Simulation summary

At the Tersoff (force field) level, open-framework Si (Si24) shows a lowest optical phonon at the zone centre (negative if imaginary) of 60.58 cm⁻¹.

According to DFT-PBE, Nb$_2$MoRu$_9$ [P4/mmm, no. 123] (at 6 GPa) has a volume of 14.3 Å³/atom.

At the DFT-PBE level, a 2D form of MoSSe (on the lattice of GeSSe) shows a mean distance to the nearest neighbour of 2.506 Å, a height between the outermost atoms of 2.986 Å and a mean distance from the Mo site to its 6 nearest neighbours of 2.531 Å.

According to rSCAN, LaYAl2O6 [I-42m] (remark: doubtful) has a hole mass (harmonic mean over directions) of 1.165 m_e.

According to BLYP, TeSe [Cmcm, no. 63] has a density of states within about 0.4 eV of the Fermi level of 0.572 states/eV per atom.

At the PET-MAD-S 1.6 (machine-learned potential) level, NiCu$_2$ [I4/mmm, no. 139] (-0.8% biaxial strain in the (001) plane) shows a lowest optical phonon at the zone centre (negative if imaginary) of 154.4 cm⁻¹.

At the DFT-PBE level, wurtzite BP [P6$_3$mc, no. 186] shows a calculated smallest direct gap of 2.749 eV. In experiments on BP (F-43m), the smallest direct gap is 4.25 eV (film, photo- and electroreflectance).

According to WC, MgCdZnO3 [P3m1] (remark: doubtful) has a hole mass (harmonic mean over directions) of 1.098 m_e.